* Ba₇Ir₁₂B₁₂ (barium iridium boride) (R3̄m): r²SCAN theoretical density 9.91 g/cm³, energy above the convex hull of competing phases -6 meV per atom, cohesive energy 6.21 eV atom⁻¹, total density of states (TDOS) at EF 0.24 per eV per atom
* HfMoB₂ (hafnium molybdenum boride) (Amm2): r²SCAN E_form -0.77 eV atom⁻¹
* BiInMoO₆ (bismuth indium molybdenum oxide) (Pca2₁): r²SCAN theoretical density 7.28 g/cm³, energy above the convex hull of competing phases 52 meV per atom, cohesive energy 4.86 eV atom⁻¹
* V₂O₅ (vanadium oxide) (P4/nmm): HSE06 theoretical band-gap energy 2.36 eV [observed: V2O5 (orthorhombic Pmmn): optical gap = 2.08 eV (powder, 300 K, UV-vis diffuse reflectance)]
* SrGaSi (P-6m2): r²SCAN+rVV10, for the best-conducting or the mean polarisation photon energy at which the interband ε2 reaches 1 for the best-conducting or the mean polarization 0.78 eV, lowest plasmon excitation energy (polarization-averaged or polarized along the best-conducting direction) 12.87 eV
* B2 RbCl: r²SCAN pressure coefficient of the mean refractive index 19.42 10⁻³ per GPa, stress-optical constant C_max 7.75 per TPa, max. AOFM for longitudinal acoustic waves 9.18 10⁻¹⁵ s³/kg, maximum n⁷p²/(ρv) for Brillouin scattering 120 10⁻⁹ m² s/kg
* ordered Sr₀.₅Ca₀.₅NiP (P6̄m2): r²SCAN magnetization M 0.00 μB per atom
* La₆MoO₁₂ (lanthanum molybdenum oxide) (R3̄), temperature: 300: r²SCAN τ_4ph⁻¹/τ_tot⁻¹ for heat-carrying modes (r2SCAN-BTE, T = 300 K) 6 %, phonon mean free path at 50% cumulative lattice thermal conductivity at 300 K (BTE, r2SCAN) 39.1 nm